Q: What does DFT (PBEsol) give for a neutral Si-site vacancy (V_Si) (site 1 of 2) in monoclinic O2 Si1 in P21 (36-atom cell)?
A: The average outward displacement of the defect's nearest neighbors is -0.223 Å and the maximum displacement of a host atom from its unrelaxed position is 0.901 Å.

Task: estimate the DFT (PBEsol) result for monoclinic ordered In0.5Ga0.5AlO3 in Cm.
Answer: Debye temperature Θ_D from the average sound velocity 547.3 K

Measurements on Sb2 Se1 Te2 (alloy, R-3m) find a band gap of 0.38 eV (4.2 K, infrared transmission).
Task: estimate the hybrid DFT (HSE06) result for monoclinic Sb2 Se1 Te2 in Cm.
Answer: calculated E_g 0.37 eV

Q: What does SevenNet-l3i5+D3(BJ) (machine-learned potential) give for orthorhombic Bi1 Nb1 Te4 in Imma?
A: The volume per atom is 31.5 Å³/atom.

Task: estimate the DFT (PBE) result for the (100) face of tetragonal ZrO2 (5.4 Å film).
Answer: IP 4.54 eV

Q: What does DFT (PBE) give for the (100) surface of BaTa2O6 in Pbam (12.2 Å film)?
A: The surface energy γ is 0.77 J/m^2.

Task: estimate the GFN1-xTB (tight binding) result for monoclinic C1 Ge1 Si2 in Cm.
Answer: N(E) within ~0.4 eV of E_F 0.064 states/eV per atom

Task: estimate the DFT (PBE) result for the (010) face of orthorhombic C2 Hf2 N3 Zr3 in Immm (6.8 Å film).
Answer: N(E) within ~0.2 eV of E_F 0.238 states/eV per atom

Task: estimate the DFT (PBEsol) result for a neutral O-site vacancy (V_O) (site 2 of 4) in andalusite (Al2SiO5) (32-atom cell, from the pure elements).
Answer: E_f 5.78 eV

Q: What does DFT (PBE) give for the (010) face of orthorhombic ordered Hf0.5Ti0.5O2 in P21212 (7.6 Å film) (remark: doubtful: it includes the strain energy of another functional's geometry)?
A: The surface energy γ is 1.23 J/m^2.

Q: What does DFT (r2SCAN) give for the (111) face of fluorite-type CoSi2 in Fm-3m (12.4 Å film)?
A: The surface energy γ is 1.68 J/m^2.

Task: estimate the PBE+D3(BJ) result for a neutral Ga vacancy (site 2 of 2) in In3GaSe4 in P3m1 (48-atom cell).
Answer: average outward displacement of the defect's nearest neighbors -0.560 Å and maximum displacement of a host atom from its unrelaxed position 1.234 Å

Q: What does DFT (PBEsol) give for trigonal As1 In3 Sb2 in P3m1 (remark: doubtful)?
A: The N(E) within ~0.4 eV of E_F is 0.057 states/eV per atom.

Task: estimate the DFT (PBEsol) result for the (11-20) surface of ZrMoN2 in P-6m2 (4.4 Å film).
Answer: N(E) within ~0.2 eV of E_F 0.766 states/eV per atom

Task: estimate the DFT-LDA result for LaNi2Ge2 in I4/mmm.
Answer: volume per atom 16.4 Å³/atom

Q: What does DFT (PBE) give for a (110)-oriented film of Ge1 Ni1 Pt1 Si1 (about 7 Å thick ({110} on the underlying tetragonal axes), with Ti for the outermost Ge)?
A: The vacuum work function is 4.34 eV.

Task: estimate the DFT (r2SCAN) result for the (010) face of monoclinic N2 Ta1 Zr1 in C2/m (7.6 Å film).
Answer: N(E) within ~0.2 eV of E_F 0.497 states/eV per atom

Task: estimate the DFT (PBEsol) result for tetragonal Al2 Bi3 La1 O12 Sc2 in P-4.
Answer: electron effective mass 0.39 m_0

Q: What does rev-vdW-DF2 give for a 2D slab of monoclinic Hf3 S1 Se2 Te3 in Cm (2 layers) (remark: doubtful)?
A: The vacuum work function is 4.91 eV.

Q: What does PET-OMAD-S (machine-learned potential) give for the (110) face of Al1 Sb1 (4.4 Å film)?
A: The surface energy γ is 0.55 J/m^2.

When undoped KTa0.5Nb0.5O3 (alloy) is measured, the band gap is 3.6 eV.
Q: What does DFT (PBE) give for a neutral K vacancy in K2TaNbO6 in Fm-3m (30-atom cell)?
A: The calculated largest spacing between adjacent energy levels near the Fermi level is 1.759 eV and the calculated ε(lowest unoccupied) − ε(highest occupied) is 0.000 eV.

Q: What does DFT (PBEsol) give for a S-for-Br substitution (S_Br) in a sheet of Br2 Ni1 (1 in 24)?
A: The net spin magnetization integrated over the cell is 23 μB and the largest on-site spin moment is 1.354 μB.

Task: estimate the MACE-MPA-0 (machine-learned potential) result for an As-for-S substitution (As_S) in monoclinic Mg3 S2 Se1 in C2/m (under +2% of biaxial strain in the (11-20) plane ({110} on the underlying cubic axes), 1 in 8).
Answer: substitution energy E_sub 2.15 eV

Q: What does PET-OMat-S (machine-learned potential) give for tetragonal Ag1 In5 Li2 in I4/mmm?
A: The polycrystalline shear modulus in the Voigt-Reuss-Hill approximation is 14.51 GPa, the isotropic Young's modulus in the Voigt–Reuss–Hill (VRH) scheme is 38.78 GPa, the highest Gamma-point phonon wavenumber of the calculated cell is 261.3 1/cm, the energy relative to the composition-weighted average of LiAg3 and LiIn3 in their Pm-3m forms is -13.44 meV/atom, the ν_H is 0.336 and the speed of sound (longitudinal, polycrystalline) is 2.998 km/s.

Task: estimate the PBE+D3(BJ) result for a 2D slab of rhombohedral ordered In0.5Ga0.5Se in R3m (3 layers) (remark: doubtful).
Answer: conduction band minimum below the vacuum level 4.39 eV

Q: What does HSE06@PBE give for the (100) surface of ZrGeO4 in I-4m2 (5.8 Å film)?
A: The conduction band minimum below the vacuum level is 3.54 eV.

Q: What does optB88-vdW give for the (10-10) surface of alpha-NaS in P-62m (4.4 Å film)?
A: The IP is 3.50 eV.

In the lab, YNiO3 (monoclinic distorted perovskite, insulating state, P21/c) shows an ordered moment of 0.7 μB (powder, for Ni).
Task: estimate the PBE+U result for YNiO3 in Pnma.
Answer: largest on-site spin moment 1.201 μB

Q: What does PET-MAD-S 1.6 (machine-learned potential) give for orthorhombic Au1 Cd2 Cu1 Pb2 in F222?
A: The frequency of the lowest Γ-point optical mode (negative values denote imaginary frequencies) is 37.70 1/cm.

Q: What does DFT (PBEsol) give for the (110) face of orthorhombic Al1 Cu1 In1 in Fmmm (4.4 Å film)?
A: The surface energy γ is 1.04 J/m^2.

Q: What does DFT (PBEsol) give for a neutral Fe vacancy (next to 10 Fe and 4 P) in Fe3P in I-4 (32-atom cell)?
A: The average outward displacement of the defect's nearest neighbors is -0.026 Å and the maximum displacement of a host atom from its unrelaxed position is 0.096 Å.

Task: estimate the DFT (r2SCAN) result for trigonal ordered Ga0.625Al0.375As in P3m1.
Answer: cell parameter a 3.999 Å and cell parameter along the c axis 26.35 Å